According to r2SCAN, Ti₄MoPd₃ in P4/mmm has an atomic volume of 15.6 Å3/atom. At the r2SCAN level, LaNiAs in I4₁md shows an atomic volume of 20.5 Å3/atom. At the r2SCAN+D3(BJ) level, InTe in P-1 shows an atomic volume of 32.5 Å3/atom. Measurements on InTe (Fm-3m) find a volume of 29.22 Å³/atom (diffraction). At the SCAN+rVV10 level, GaNbO₄ in F4̄3m shows an atomic volume of 24.8 Å3/atom. Experiment gives GaNbO4 (C2) a volume of 12.59 Å³/atom (diffraction). At the PBEsol level, In2Ge2ScGaTe6 in C2 shows an atomic volume of 27.4 Å3/atom. At the r2SCAN+rVV10 level, GeBi₂S₄ in R3̄m shows an atomic volume of 24.3 Å3/atom. According to HSE06, HgPb3Se4 in P-43m has an atomic volume of 37.4 Å3/atom. According to SevenNet-l3i5 (machine-learned potential), Ti₂NbSi₂ in P4/mbm has an atomic volume of 15.7 Å3/atom. According to PBEsol, Rb2CsKAg4S4 in C2/m (+1% biaxial strain in the (100) plane) has an atomic volume of 26.6 Å3/atom. According to r2SCAN+D3(BJ)-ATM, SrCaO2 in I41/amd (+3% uniaxial strain along [110]) has an atomic volume of 15.6 Å3/atom. According to MACE-MPA-0 (machine-learned potential), V₂Ir₃In in P4/mmm has an atomic volume of 14.9 Å3/atom. At the HSE06 level, K3MgCdBiO6 in C2 shows an atomic volume of 14.5 Å3/atom. According to PET-MAD-S 1.6 (machine-learned potential), In₂AlP₂N in P3m1 has an atomic volume of 20.3 Å3/atom. At the r2SCAN level, Zn2SSe in P-4m2 shows an atomic volume of 21.1 Å3/atom. At the MS0 level, SrTa2O6 in P-31m shows an atomic volume of 14.5 Å3/atom. Experimentally, SrTa2O6 (Pnma) has a volume of 13.12 Å³/atom (diffraction). According to PBEsol, Cd3Zn4Se7 in R3m has an atomic volume of 24.7 Å3/atom.